Computed values

ZrTi2NiSi4 (Pm), W-for-Ti substitution (4-fold site), 25% W by MGGAC -> DOS near E_F (about ±0.4 eV) 0.475 states/eV per atom
Sc2Ir (Fd-3m) by HISS -> DOS near E_F (about ±0.4 eV) 0.669 states/eV per atom
CsNaHgF6 (P312) by PBEsol -> enthalpy of formation -1.8 eV per atom
Hf3Rh2NiGa3 (10-10) (P-62m), 18.4 Å film by PET-OMat-S (machine-learned potential) -> E_surf 1.8 J/m2
Cu3NiTe4 (P-43m) by r²SCAN+SOC -> DOS near E_F (about ±0.4 eV) 0.712 states/eV per atom
UPS (P4/nmm) by TM -> total magnetic moment per atom 0.7 μB/atom; vs experimental value: saturation moment per atom = 0.3433 μB (single crystal, 20 K, vibrating-sample magnetometry)
spinel MnO2, neutral Mn vacancy, 24-atom cell by r2SCAN (remark: not the ground state) -> mean outward relaxation of the nearest neighbours around the defect 0.193 angstrom, displacement d_max of the most displaced host atom 0.326 angstrom
CeMnNi4 (F-43m), La-for-Ce substitution, 1 in 4 by PBEsol -> DOS near E_F (about ±0.4 eV) 0.964 states/eV per atom, spin polarisation near the Fermi level -34.33 %, net spin magnetization integrated over the cell 20.21 μB, largest local magnetic moment (spin contribution) 3.821 μB